How well do first-principles methods describe cubic vacancy-ordered double perovskite Rb2SnI6?

Volume: calculated: DFT-PBE 46.53 Å³/atom; SevenNet-l3i5 (machine-learned potential) 46.64 Å³/atom; DFT-r2SCAN 44.51 Å³/atom; PBE+D3 45.51 Å³/atom; revTPSS 44.99 Å³/atom; revPBE 52.43 Å³/atom; PBEsol+D3(BJ) 37.9 Å³/atom; r²SCAN+rVV10 42.3 Å³/atom; PET-OMat-S (machine-learned potential) 46.85 Å³/atom; PET-MAD-S 1.6 (machine-learned potential) 43.35 Å³/atom; SevenNet-0 (machine-learned potential) 45.42 Å³/atom; HSEsol 42.36 Å³/atom; DFT-PBEsol 41.84 Å³/atom; DFT (LDA) 38.03 Å³/atom | lab: 43.36 Å³/atom (diffraction)
Lattice constant a: calculated: DFT-PBEsol 11.46 Å; DFT-PBE 11.88 Å; DFT-r2SCAN 11.7 Å | lab: 11.6 Å (K2PtCl6 type)